Calculated properties

When unstrained GaInO3 (P63/mmc) is measured, a = 3.31, c = 12.039 Å (diffraction). Calculations on GaInO3 II (-1.5% biaxial strain in the (11-20) plane) with DFT-LDA yield a unit-cell parameter a of 3.277 angstrom, a c-axis lattice parameter of 11.77 angstrom, a density ρ of 6.950 g cm⁻³, an average nearest-neighbor distance ⟨d_NN⟩ of 1.957 angstrom, a minimum distance from Ga to its nearest neighbors of 1.899 angstrom and a largest Ga–ligand distance in the first coordination shell of 1.921 angstrom.
Experiment gives unstrained CeNiSi2 (CeNiSi2 type, Cmcm) a density of 6.12 g/cm³ (X-ray density, X-ray diffraction). Calculations on CeNiSi2 (space group Cmcm, no. 63) (-3% biaxial strain in the (001) plane) with GGA-PBE yield a unit-cell parameter a of 3.988 angstrom, a length of lattice vector b of 15.83 angstrom, a c-axis lattice parameter of 4.144 angstrom, a density ρ of 6.473 g cm⁻³, an average nearest-neighbor distance ⟨d_NN⟩ of 2.451 angstrom and a minimum distance from Si to its nearest neighbors of 2.252 angstrom.
With PBE+U, we obtain for Cr3Ni9O16 (space group P-4m2) a unit-cell parameter a of 5.876 angstrom and a c-axis lattice parameter of 8.346 angstrom.
With GGA-PBE, we obtain for ordered Cd0.25Zn0.75S (space group P3m1, no. 156) (+1.6% uniaxial strain along [0001]) a unit-cell parameter a of 3.903 angstrom, a c-axis lattice parameter of 13.17 angstrom, a density ρ of 4.173 g cm⁻³, an average nearest-neighbor distance ⟨d_NN⟩ of 2.392 angstrom, a minimum distance from Cd to its nearest neighbors of 2.510 angstrom and a largest Cd–ligand distance in the first coordination shell of 2.571 angstrom.